MoSi6VW (space group Fmm2, no. 42), (100) facet, 6.7 Å film / DFT-PBE / density of states within about 0.2 eV of the Fermi level: 0.861 states/eV per atom
FeTe (space group Cmme), In substituting for Fe, under -2.4% of biaxial strain in the (001) plane, 1 in 16 / rev-vdW-DF2 / density of states within about 0.4 eV of the Fermi level: 0.866 states/eV per atom / spin polarisation near the Fermi level: -0.72 % / net spin moment of the cell: 0.967 μB / largest spin moment on one atom: 2.046 μB
Ge2Si4VW2 (space group Cm, no. 8) / DFT-PBEsol / volume: 14 Å³/atom
PtSSe (space group P3m1, no. 156), neutral S antisite on the Se site (site 2 of 3), 36-atom cell / vdW-DF-cx / density of states within about 0.4 eV of the Fermi level: 0.126 states/eV per atom
Br3Cr (space group R-3, no. 148), two-dimensional structure, 1 layer / DFT (LDA) / theoretical band gap: 1.4 eV; vs measured: bulk Br3Cr (R-3): optical gap = 1.48 eV (1.6 K, photoluminescence)
LiNbO3-type LiO3Ta, (11-20) facet, 7.7 Å film / WC / ionization energy: 6.9 eV
Ge3Si2Sn (space group I-4m2, no. 119), (100) facet, 8.1 Å film, hydrogen-capped / DFT-HSE06 / electron affinity: 3.2 eV
Hf2N4NbZr (space group Cmmm, no. 65), neutral C interstitial, 32-atom cell, from the pure elements / DFT-PBEsol / formation energy: 6.9 eV
Al3Rh (space group P4/mmm, no. 123), (110) facet, 8.1 Å film / DFT (LDA) / work function: 4.7 eV
tetragonal O3SrTi, (100) facet, 11.0 Å film / DFT (LDA) / electron affinity: 4.1 eV; vs measured: O3SrTi (Pm-3m): electron affinity = 3.9 eV
P2SSi2 (space group Cmc2_1, no. 36), (010) facet, 6.3 Å film / DFT-PBEsol / electron affinity: 4.2 eV
BiLaS3 (space group P3m1, no. 156), (11-20) facet, 9.2 Å film / DFT-PBE / ionization energy: 5.2 eV
alpha-alane (AlH3), (11-20) facet, 4.5 Å film / PBEsol+D3(BJ) / electron affinity: 3.4 eV
α-PbO2-type GeO2, (100) facet, 6.5 Å film / DFT-PBE / electron affinity: 6.3 eV
monoclinic GeP, two-dimensional structure, 2 layers / DFT-r2SCAN / ionization energy: 5.4 eV
ordered Zr0.5Ti0.5Si (space group Pmn2_1, no. 31), neutral Si vacancy (next to 2 Si, 3 Ti and 4 Zr), 32-atom cell, from the pure elements / PET-OMAD-S (machine-learned potential) / formation energy: 2.6 eV
As2Ga6PSb3 (space group Cm, no. 8) / B3LYP+D3(BJ)-ATM (remark: doubtful: it includes the strain energy of another functional's geometry) / energy of mixing from Ga3AsSb2 and Ga3AsP2 in the Cmc21 structure: 30.55 meV/atom
AlCoO3 (space group R-3, no. 148), (0001) facet, 8.6 Å film / DFT-PBEsol / electron affinity: 5.6 eV
γ-InSe (space group R3m, no. 160), two-dimensional structure, 1 layer / PBE+D3(BJ) / ionization energy: 6.0 eV
N2WZr (space group P-6m2, no. 187), (11-20) facet, 5.5 Å film / DFT-PBEsol / density of states within about 0.2 eV of the Fermi level: 0.214 states/eV per atom
fluorite-type Cl2Sr (space group Fm-3m, no. 225) / DFT-PBE / formation energy: -2.6 eV/atom; vs measured: formation enthalpy = -828.4 kJ/mol (298 K)
MoW2 (space group Fmmm, no. 69), (001) facet, 6.7 Å film / DFT-PBE / mean distance to the nearest neighbour: 2.688 Å / distance between the film's outermost nuclei: 4.338 Å / shortest distance between two atoms: 2.688 Å
ordered GeS0.5Te0.5 (space group Cm, no. 8), (010) facet, 9.9 Å film / DFT-PBEsol / mean distance to the nearest neighbour: 2.511 Å / distance between the film's outermost nuclei: 8.138 Å / shortest distance between two atoms: 2.284 Å
Zn5CdW2N8 (space group P1) / PET-OMat-S (machine-learned potential) / bulk modulus: 131 GPa